Calculated properties

With LDA, we obtain for HfTiTa2O8 (C222) a magnetic moment of 0.10 Bohr magnetons per atom.
With LDA, we obtain for Fe₂Ta (Fd3̄m) a DOS within ~0.2 eV of E_F of 1.355 states/eV per atom, a spin polarisation near the Fermi level of 0.62 % and a largest local spin magnetic moment μ_spin of 0.691 Bohr magnetons.
With GGA-PBE, we obtain for FeB-type MnB (Pnma) (spins alternating (010) planes) a mean atomic volume of 8.2 Å³/atom. Experimentally, MnB (Pnma) has a volume of 8.58 Å³/atom (diffraction).
Calculations on Be₂EuRb₂F₈ (R3̄m) with PBE+U yield a magnetic moment of 0.54 Bohr magnetons per atom.
Calculations on Sr2HfTiO6 (P4/mmm) (at 12 GPa) with GGA-PBEsol yield a volumetric change of -5.708 %.
Calculations on PbSnSSe (Pm) with rev-vdW-DF2 yield a harmonic mean of the directional hole effective masses of 0.361 m0.
Calculations on rock salt scandium nitride (Fm3̄m) (-3% biaxial strain in the (001) plane) with GGA-PBEsol yield a mean atomic volume of 10.7 Å³/atom. Measurements on unstrained ScN (Fm-3m) find a volume of 10.94 Å³/atom (diffraction).
With PBE+D3(BJ), we obtain for GeSSe (Pc) (remark: doubtful: it includes the strain energy of another functional's geometry) a formation energy of -0.31 eV per atom.
Calculations on AlCuNi (P3m1) with EAM (force field) (remark: doubtful: it relaxed to a cell whose proportions differ from the given one's by over 8%) yield a VRH shear modulus G of 24.66 GPa, a VRH-averaged elastic modulus E of 65.89 GPa, a single-crystal elastic constant C11 of 109.6 GPa, a single-crystal elastic constant C12 of 48.85 GPa, a single-crystal elastic constant C13 of 38.93 GPa and a single-crystal elastic constant C33 of 131.1 GPa.
Calculations on NiCo₂Si₆ (I4/mmm) with r²SCAN yield a DOS within ~0.2 eV of E_F of 0.223 states/eV per atom.
With r²SCAN, we obtain for Ti₆Nb₂Si₇Ge (Pmmm) a lattice parameter along the a axis of 3.604 angstrom, a lattice parameter b of 4.412 angstrom, a unit-cell edge length c of 15.11 angstrom, a crystallographic density D_x of 5.131 g/cm³, a nearest-neighbor distance averaged over all atoms of 2.596 angstrom and a shortest center-to-vertex distance in the Ti coordination polyhedron of 2.551 angstrom.
Calculations on Y3ScO6 (P3m1) (on the lattice of La3ScO6) with GGA-PBEsol (remark: doubtful) yield a harmonic mean of the directional hole effective masses of 1.168 m0.
Calculations on MoZn₃N₄ (P2₁) with LDA (remark: doubtful: it includes the strain energy of another functional's geometry) yield an energy relative to the Pmn21 ordering of 152.6 meV atom⁻¹.
Calculations on CdMgPI (P3m1) with LDA yield a mean atomic volume of 29.3 Å³/atom.
With RPBE, we obtain for PbGeSi₄ (P3m1) a formation energy of 0.21 eV per atom.
Calculations on CuAuLi₄Sb₂ (R3m) with optB88-vdW yield a formation energy of -0.47 eV per atom.
Calculations on Ti₂W₂SeTe₇ (P3m1) with rev-vdW-DF2 yield a mean atomic volume of 25.5 Å³/atom.
With GGA-PBE, we obtain for Ga₄FeAgSe₈ (C2) (+2.25% shear strain between [010] and [100]) a nearest-neighbor distance averaged over all atoms of 2.436 angstrom, a shortest center-to-vertex distance in the Ag coordination polyhedron of 2.633 angstrom and a longest Ag bond length in the first coordination shell of 2.642 angstrom.
With GGA-PBE, we obtain for Al₂B₃N₅ (R3m) (+3% uniaxial strain along [0001]) a harmonic mean of the directional hole effective masses of 1.071 m0.
Calculations on Al₂Cr₃Ti₃C₄ (P3̄m1) with SevenNet-l3i5 (machine-learned potential) yield a mean atomic volume of 11.6 Å³/atom.
With HSE, we obtain for cubic perovskite lead titanate a calculated band-gap energy of 2.51 eV.
With r2SCAN+rVV10, we obtain for InN (indium nitride) (P6₃/mmc) a mean atomic volume of 12.9 Å³/atom. In the lab, InN (P63mc) shows a volume of 15.39 Å³/atom (diffraction).
Calculations on Nb₃TaC₄ (C2/m) (at 3 GPa) with r²SCAN yield a longest Ta bond length in the first coordination shell of 2.220 angstrom and a volumetric change of -0.939 %.
With GGA-PBEsol, we obtain for CuAu (Pm-3m) a crystallographic density D_x of 15.03 g/cm³, a nearest-neighbor distance averaged over all atoms of 2.654 angstrom, a lattice parameter along the a axis of 3.064 angstrom and a mean bond length between the Au site and its 8 nearest neighbours of 2.654 angstrom. Experimentally, CuAu (tetra-auricupride, P4/mmm) has a density of 15.03 g/cm³.
With GFN1-xTB (tight binding), we obtain for beta-silicon nitride (P6₃/m) (+1% uniaxial strain along [11-20]) an E(ε) − E(0) of 0.824 meV atom⁻¹ and a uniaxial stress (+ tensile, − compressive) of 2.340 GPa.
With HSE06@PBE, we obtain for a sheet of WMoO6 (remark: doubtful) a conduction band minimum below the vacuum level of 6.79 eV.
Calculations on ScAlO₃ (scandium aluminate) (R3m) with GGA-PBEsol yield a mean atomic volume of 10.4 Å³/atom. As measured, ScAlO3 (Pnma) has a volume of 9.30 Å³/atom (diffraction).
With GGA-PBE, we obtain for hcp magnesium (P6₃/mmc) (at 1 GPa) a lattice parameter along the a axis of 3.173 angstrom, a unit-cell edge length c of 5.126 angstrom, a crystallographic density D_x of 1.806 g/cm³, a nearest-neighbor distance averaged over all atoms of 3.150 angstrom, a shortest center-to-vertex distance in the Mg coordination polyhedron of 3.150 angstrom and a longest Mg bond length in the first coordination shell of 3.173 angstrom. Experimentally, Mg (hcp, P63/mmc) at ambient pressure has a = 3.209, c = 5.211 Å (298 K, average of several determinations) and a density of 1.738 g/cm³ (293 K).
With r²SCAN, we obtain for TlSbO₃ (R3̄) a crystallographic density D_x of 6.883 g/cm³, a nearest-neighbor distance averaged over all atoms of 2.108 angstrom, a lattice parameter along the a axis of 5.332 angstrom, a unit-cell edge length c of 22.00 angstrom and a mean bond length between the Tl site and its 6 nearest neighbours of 3.091 angstrom. Experimentally, it has a = 5.315, c = 21.514 Å (powder, X-ray diffraction).
Calculations on Mo₂W (Fmmm) with GGA-PBEsol yield a lattice parameter along the a axis of 3.139 angstrom, a lattice parameter b of 4.439 angstrom, a unit-cell edge length c of 13.34 angstrom, a crystallographic density D_x of 13.43 g/cm³, a nearest-neighbor distance averaged over all atoms of 2.715 angstrom and a shortest center-to-vertex distance in the W coordination polyhedron of 2.718 angstrom.
With revPBE+D3(BJ), we obtain for MgKSb (P4/nmm) a calculated E_g (direct) of 1.402 eV.
With HSE06@PBE, we obtain for Al₂GaB₃N₆ (Cm) a calculated E_g (direct) of 5.673 eV.